First-principles data

Within B3LYP, MoN2 (P63/mmc) (at 10 GPa) is found to have a calculated smallest direct gap of 2.162 eV.
Experiment gives unstrained YN (Fm-3m) a smallest direct gap of 1.45 eV (powder, optical absorption edge). Within hybrid DFT (HSE06), B1 yttrium nitride ([001]–[110] shear strain: +3.6%) is found to have a calculated smallest direct gap of 1.450 eV, an energy relative to the unstrained cell of 8.006 meV/atom and a shear stress of 4.900 GPa.
In experiments on Cu2O (Pn-3m), the band gap is 2.17 eV (cubic, 298 K). cuprite (cuprous oxide) was studied in HSEsol, where its calculated smallest direct gap equals 2.007 eV.
B$_{3}$As$_{2}$Sb (I$\bar{4}$m2, no. 119) ([001]–[110] shear strain: +6.75%) was studied in WC, where its calculated smallest direct gap equals 0.644 eV.
Within DD-RSH-CAM, double perovskite CaHe$_{2}$ZrF$_{6}$ is found to have a calculated smallest direct gap of 14.40 eV.
Within DFT (r2SCAN), wolframite-type gallium tantalate (under biaxial strain of -1.2% in the (001) plane) is found to have a calculated smallest direct gap of 4.275 eV.
ordered In$_{0.25}$Ga$_{0.25}$Al$_{0.5}$N (R$\bar{3}$m, no. 166) was studied in RS-DDH, where its calculated smallest direct gap equals 3.893 eV.
CsLi2BiBr6 (R-3) (-1% biaxial strain in the (10-10) plane) was studied in hybrid DFT (HSE06), where its calculated smallest direct gap equals 4.300 eV.